GaAl₄P₂As₃(100) surface (space group I-4m2, #119), 7.9 Å thin film by r2SCAN+rVV10 (remark: doubtful: it includes the strain energy of another functional's geometry) → surface energy 1.0 J/m2
HfZrTa₂Se₈, neutral selenium vacancy (V(Se)) (next to 1 Ta and 2 Zr) in a sheet, relative to the pure elements, supercell of 36 atoms by r²SCAN → formation energy 2.6 eV
SnSTe (space group R3m, #160) by HSE06 → density of states within about 0.4 eV of the Fermi level 0.152 states/eV per atom
Ba₂Pt₃(110) surface (space group Cmce, #64), 7.3 Å thin film by PBEsol → density of states within about 0.2 eV of the Fermi level 0.491 states/eV per atom
TaRh2Al (space group I4/mmm), (100) surface, 10.1 Å film by mBEEF → surface energy 2.5 J/m2
MgZnSiO₄ (space group Imma, #74) by rigid-ion Morse (force field) → bulk modulus 176 GPa
CaCu₂AlS₄ (space group I-42m, #121), cadmium-for-aluminum substitution (Cd(Al)), on 1 of 4 sublattice sites by AM05 → density of states within about 0.4 eV of the Fermi level 0.362 states/eV per atom
Ti₃Se (space group Pm-3n, #223) by PET-OMat-S (machine-learned potential) → volume 16 Å³/atom
ZrTiSe₃Te (space group P3m1, #156), niobium-for-titanium substitution (Nb(Ti)), on 1 of 4 sublattice sites by r2SCAN+D3(BJ) → substitution energy 1.2 eV
Ca₅InSi₂ (space group Fmmm, #69), neutral indium vacancy (V(In)), cell size N_atoms = 32 by r²SCAN → mean outward shift of the defect site's first shell of neighbours 0.062 Å, largest shift of a host atom 0.119 Å
ZrTaN₃(100) surface (space group Pnma, #62), 11.4 Å thin film by HSE06 → electron affinity 4.9 eV
tantalum pentoxide (space group Cmmm, #65), sodium-for-tantalum substitution (Na(Ta)), on 1 of 8 sublattice sites by r2SCAN+D3(BJ) (remark: doubtful) → net spin moment of the cell 4 μB
Ti₃TaC (space group C2/m, #12), nitrogen-for-carbon substitution (N(C)), on 1 of 6 sublattice sites by r2SCAN+rVV10 → substitution energy -2.3 eV
CsH₂N(010) surface (space group P2₁/m, #11), 10.4 Å thin film by LDA → ionization potential 2.9 eV
Al₈C₃N₄ (space group R-3m, #166), selenium-for-carbon substitution (Se(C)) (4-fold site), on 1 of 12 sublattice sites by r²SCAN → density of states within about 0.4 eV of the Fermi level 0.049 states/eV per atom
Pd₃Ag(111) surface (space group Pm-3m, #221), 9.0 Å thin film by r²SCAN → surface energy 1.4 J/m2
V₂Pd (space group Fmmm, #69) by PBEsol → computed band gap 0.0 eV
KNaPdS2 (space group Cmc21), (010) surface, 11.0 Å film by HSE06 → electron affinity 3.0 eV
In₈Te₃Se₂S₃ (space group Cm, #8), neutral selenium vacancy (V(Se)) (site 1 of 2), cell size N_atoms = 48 by r²SCAN → mean outward shift of the defect site's first shell of neighbours -0.443 Å, largest shift of a host atom 0.763 Å
Hg₃SSe₂(010) surface (space group Cc, #9), 6.4 Å thin film by Stillinger-Weber (force field) → surface energy 0.6 J/m2
Hf3VO8 (space group C2/m) by PBEsol0 → computed gap between filled and empty levels 3.401 eV, largest spin moment on one atom 0.993 μB
In₃GaSb₂Bi₂ (space group C2, #5) by r²SCAN → density of states within about 0.4 eV of the Fermi level 0.054 states/eV per atom, energy of mixing from In2SbBi and Ga2SbBi in the I-42d structure 6.153 meV/atom
zinc diphosphide(100) surface (space group Pna2₁, #33), 18.4 Å thin film by HSE06 → computed smallest direct gap 2.378 eV [measured: bulk ZnP2 (P41212): smallest direct gap = 2.46 eV (optical spectra)]
rutile TiO2 (space group P42/mnm) by PBEsol (remark: doubtful) → electron effective mass 0.82 m_e [measured: TiO2 (anatase, I41/amd): electron mass = 1 m_e (single crystal)]
Sc₂Rh₅B₂Ge (space group P4/mbm, #127) by r²SCAN → density of states within about 0.4 eV of the Fermi level 0.247 states/eV per atom
Ag₂CuPS₄(100) surface (space group I-4, #82), 13.8 Å thin film by HSE03 → ionization potential 6.3 eV
Ge₃Si₁₁C₂ (space group P1, #1) by PBEsol (remark: doubtful: it relaxed to a cell whose proportions differ from the given one's by over 8%) → density of states within about 0.4 eV of the Fermi level 0.129 states/eV per atom
PdNi7 (space group Fm-3m), Cd substituting for Pd, 1 in 4 by PBEsol → lattice constant a 7.078 Å, mean distance from the doped site to its 12 nearest neighbours 2.531 Å, change in volume per atom 0.879 %
Ti₃V₂N₄(001) surface (space group C2/m, #12), 6.2 Å thin film by HSE06 → density of states within about 0.2 eV of the Fermi level 0.401 states/eV per atom
Ni3C (space group P6322), Cu substituting for Ni, 1 in 18 by HSE06 (remark: doubtful: it includes the strain energy of another functional's geometry) → substitution energy 0.4 eV
MgCd₂S₃(010) surface (space group Cmc2₁, #36), 3.5 Å thin film by optPBE-vdW → electron affinity 3.7 eV
Hf₄NbN₄(001) surface (space group I4/m, #87), 9.1 Å thin film by r²SCAN → mean distance to the nearest neighbour 2.177 Å, distance between the film's outermost nuclei 6.915 Å, shortest distance between two atoms 2.147 Å